Calculated properties

Crystal & Symmetry & Case & observed & Theory & Remark & Result \\
\hline
ordered In$_{0.2}$Al$_{0.8}$As$_{0.2}$Sb$_{0.8}$ (11$\bar{2}$0) surface & R3m & 4.3 Å film & - & HSE & - & average nearest-neighbor distance ⟨d$_{NN}$⟩ 2.571 angstrom; height difference between the highest and lowest nuclei in the film 3.129 angstrom; shortest interatomic contact 2.397 angstrom \\
CoAl$_{7}$ & P2/m & copper atom occupying an aluminum lattice site (Cu$_\text{Al}$) (site 2 of 5), 1 in 28 & - & DFT-LDA & - & N(E) within ~0.4 eV of E$_{F}$ 0.460 states/eV per atom \\
Mg$_{2}$YAu$_{2}$ & I4/mmm & gallium atom occupying a gold lattice site (Ga$_\text{Au}$), 1 in 10 & - & GGA-PBEsol & - & N(E) within ~0.4 eV of E$_{F}$ 0.506 states/eV per atom \\
AlB$_{6}$N$_{7}$ & C2 & indium atom occupying a boron lattice site (In$_\text{B}$) (site 3 of 3), 1 in 24 & - & HSE & - & theoretical largest E$_{g}$ near the Fermi energy 5.104 eV; theoretical occupied-unoccupied gap 5.104 eV \\
Sr$_{2}$Sc$_{2}$O$_{5}$ (001) surface & C2/m & 11.1 Å film & - & HISS & - & conduction band minimum below the vacuum level 1.54 eV \\
In$_{2}$STe$_{2}$ & Fdd2 & neutral sulfur self-interstitial (S$_\text{i}$), 30-atom cell, from the pure elements & - & PET-OMat-S (machine-learned potential) & - & formation enthalpy 0.25 eV \\
Mg3Zn2In & P4/mmm & (110) surface, 6.9 Å film & - & r2SCAN+SOC & doubtful: the cells may differ in a second way, such as a distortion that only some of them made, so their differences needn't come from the stated change & work function Φ 3.99 eV \\
eulytite (Bi$_{4}$Si$_{3}$O$_{12}$) & - & zinc atom occupying a bismuth lattice site (Zn$_\text{Bi}$), 1 in 8 & - & GGA-PBEsol & doubtful: the moment doesn't fit the electron count, so bands are partly filled on this k-mesh & total magnetization of the cell 0.538 μB; maximum local spin moment 0.026 μB \\
Y3PtGa3Sn2 & P31m & neutral C interstitial, 27-atom cell, from the pure elements & - & SevenNet-0 (machine-learned potential) & - & formation enthalpy 1.38 eV \\
LaCrCl5F & I4mm & - & - & r²SCAN & doubtful & orientationally averaged effective hole mass (harmonic average) 3.632 m0 \\
TiS$_{3}$ & P2$_{1}$/m & - & volume 18.12 Å³/atom (293 K, diffraction) & HSE06+D3 & - & average volume per atom 18.4 Å3/atom \\
HfAuAg (100) surface & P4/nmm & 6.9 Å film & - & HISS+SOC & - & work function Φ 3.68 eV \\
Y$_{2}$LuScS$_{6}$ & C2/m & - & - & SCAN & doubtful: it includes the strain energy of another functional's geometry & ΔE$_{f}$ -2.38 eV/atom \\
CaScSb (100) surface & I4/mmm & 8.9 Å film & - & mBEEF & - & work function Φ 3.39 eV \\
CoRe$_{2}$O$_{8}$ & P$\bar{3}$m1 & - & - & rev-vdW-DF2 & - & ΔE$_{f}$ -1.50 eV/atom \\
Ti$_{4}$InSbN$_{2}$ & P$\bar{6}$m2 & neutral indium vacancy (V$_\text{In}$), 32-atom cell, from the pure elements & - & HSE & doubtful: it includes the strain energy of another functional's geometry & formation enthalpy 2.21 eV \\
Ni$_{2}$GaGeO$_{6}$ & R3 & aluminum atom occupying a gallium lattice site (Al$_\text{Ga}$), 1 in 4 & - & HSE & - & spin polarization P close to the Fermi level 100 %; total magnetization of the cell 12 μB \\
inverse Heusler Mn$_{2}$CoGe & - & iron atom occupying a germanium lattice site (Fe$_\text{Ge}$), 1 in 8 & - & GGA-PBEsol & doubtful & lattice parameter along the a axis 5.643 angstrom; average of the 8 shortest interatomic distances from the doping site 2.390 angstrom; volume change per atom -0.269 % \\
WTiMo2Se8 & #8 & sulfur replacing selenium (S_Se) (site 4 of 8), substitution level 1/16 & - & r2SCAN+D3(BJ) & - & lattice parameter along the a axis 26.32 angstrom; lattice parameter b 3.323 angstrom; c-axis length 5.793 angstrom; average of the 3 shortest interatomic distances from the doping site 2.390 angstrom; volume change per atom -0.730 % \\
Cr3Si4 & I4/mmm & - & - & r2SCAN+SOC & - & N(E) within ~0.2 eV of E$_{F}$ 0.366 states/eV per atom \\
Ti$_{2}$Ru$_{3}$Ni$_{2}$Al$_{3}$ (110) surface & P4mm & 8.5 Å film & - & r²SCAN & - & work function Φ 4.68 eV \\
Pd$_{8}$Zn$_{2}$As & Immm & - & - & r²SCAN & - & lattice parameter along the a axis 4.406 angstrom; lattice parameter b 5.683 angstrom; c-axis length 13.27 angstrom \\
Mg$_{2}$Pt$_{4}$Pd$_{2}$B & - & (101) surface slab, about 9 Å thick ({111} on the underlying cubic axes) & - & DFT-LDA & - & work function Φ 5.33 eV \\
LaFeCoB2 & I-4m2 & - & - & r²SCAN & - & G$_{VRH}$ 76.33 GPa; E$_{Hill}$ 193.7 GPa; elastic modulus C$_{11}$ 312.0 GPa; elastic modulus C$_{12}$ 72.59 GPa; elastic modulus C$_{13}$ 77.72 GPa; elastic modulus C$_{33}$ 201.5 GPa \\